DFT results

Q: What does r²SCAN give for the (112̄0) surface plane of VMoN₂ (P6̄m2) (6.9 Å thick film) (remark: doubtful: it includes the strain energy of another functional's geometry)?
A: The E_surf is 2.65 J/m².

Q: What does r²SCAN give for a neutral Hf vacancy defect (v_{Hf}) in Hf₂CSn MAX phase (P6₃/mmc) (supercell of 32 atoms)?
A: The average outward relaxation of the first-neighbor shell around the defect is 0.107 Å and the maximum host-atom displacement is 0.107 Å.

Task: estimate the PBE result for Ti₄MoW₃C₄N₄ (P3m1).
Answer: formation energy -0.68 eV/atom

Q: What does PBEsol give for HfZr₃CN₃ (Amm2) (remark: doubtful: it includes the strain energy of another functional's geometry)?
A: The energy relative to the composition-weighted average of HfZr₃N₄ and HfZr₃C₄ in their Cmmm forms is -31.25 meV atom⁻¹.

Q: What does PBE give for the (11-20) surface of AlBN2 (R3m) (4.3 Å film)?
A: The calculated VBM–CBM gap is 1.05 eV.

Q: What does EAM (force field) give for CoPdNi2 (C2/m)?
A: The average volume per atom is 12.1 Å³/atom.

Task: estimate the PET-OMAD-S (machine-learned potential) result for a neutral Cd vacancy defect (v_{Cd}) in PbCdTe₂ (R3̄m) (28-atom supercell, elemental reference states).
Answer: defect formation energy 1.35 eV

Q: What does PBE give for the (112̄0) surface plane of CuPt-ordered InAlP₂ (4.1 Å thick film)?
A: The ionization potential (IP) is 5.75 eV.

Q: What does PBE give for Si₃GeSn₂ (P3m1) (remark: without LO-TO splitting)?
A: The top zone-centre optical mode is 441 cm^-1.

Task: estimate the MS2 result for the (112̄0) surface plane of wurtzite gallium phosphide (5.8 Å thick film).
Answer: calculated VBM–CBM gap 1.39 eV
Experiment gives GaP (wurtzite, P63mc) a band gap of 2.13 eV (nanostructure, 4 K).

Task: estimate the PBE result for a (010) film of TiSi (about 10 Å thick).
Answer: calculated VBM–CBM gap 0.00 eV

Task: estimate the PBEsol result for Na₂Ga₂SiGe₃O₁₂ (P1).
Answer: average volume per atom 11.3 Å³/atom

Task: estimate the PET-OMat-S (machine-learned potential) result for HfMoN₂ (P6̄m2).
Answer: single-crystal elastic constant C44 171.2 GPa, ν_VRH 0.247, polycrystalline P-wave velocity 6.856 km/s, shear sound speed (polycrystalline) 3.976 km/s and θD from the mean sound velocity 592.0 K

Task: estimate the PW91 result for the (1 0 0) surface plane of rutile tungsten dioxide (P4₂/mnm) (12.5 Å thick film) (remark: doubtful: it includes the strain energy of another functional's geometry).
Answer: E_surf 1.52 J/m²

Task: estimate the SevenNet-l3i5 (machine-learned potential) result for the (112̄0) surface plane of indium nitride (5.4 Å thick film).
Answer: E_surf 1.22 J/m²

Task: estimate the PBEsol result for the neutral H interstitial (Hᵢ) in enargite-type copper thiophosphate (32-atom supercell, elemental reference states).
Answer: defect formation energy 1.37 eV

Q: What does r2SCAN+rVV10 give for HfZrNb₄C₂N₄ (C2/m)?
A: The density of states N(E) averaged over approximately EF ± 0.4 eV is 0.346 states/eV per atom.

Q: What does PBE give for a neutral H vacancy defect (v_{H}) in H₄FeO₂Cl₂ (C2/m) (supercell of 36 atoms) (remark: doubtful)?
A: The largest atomic spin magnetic moment is 3.282 μB.

Q: What does PET-OMat-S+D3(BJ) (machine-learned potential) give for the neutral Cu interstitial (Cuᵢ) in Sr₂CaF₆ (P3̄m1) (36-atom supercell, elemental reference states)?
A: The defect formation energy is 4.88 eV.

Q: What does WC give for the (100) surface of Fe2As (P4/nmm) (8.9 Å film)?
A: The calculated VBM–CBM gap is 0.00 eV.
In experiments on bulk Fe2As (P4/nmm), the band gap is 0 eV (metallic, no gap).

Q: What does MACE-MPA-0 (machine-learned potential) give for Lu₂TaNbO₈ (I4̄m2)?
A: The highest phonon frequency at q = 0 for the cell used in the calculation is 889.0 cm^-1 and the energy relative to the composition-weighted average of LuNbO₄ and LuTaO₄ in their I41/amd forms is -3.757 meV atom⁻¹.

Q: What does PBE give for FeCoNi₂B₂ (Fmm2)?
A: The cell parameter a is 4.210 Å, the length of lattice vector b is 7.193 Å, the c lattice constant is 7.048 Å, the mass density is 7.899 g/cm^3, the average nearest-neighbor distance ⟨dNN⟩ is 2.132 Å and the closest atom–atom distance is 2.105 Å.

Task: estimate the PBE+D3(BJ) result for the (11-20) surface of InBP2 (P3m1) (5.5 Å film).
Answer: work function φ 4.95 eV

Task: estimate the EAM (force field) result for a neutral single vacancy (v_{Ti}) in fcc titanium (27-atom supercell, elemental reference states).
Answer: defect formation energy 1.87 eV
In experiments on Ti (P63/mmc), the vacancy formation energy is 1.27 eV.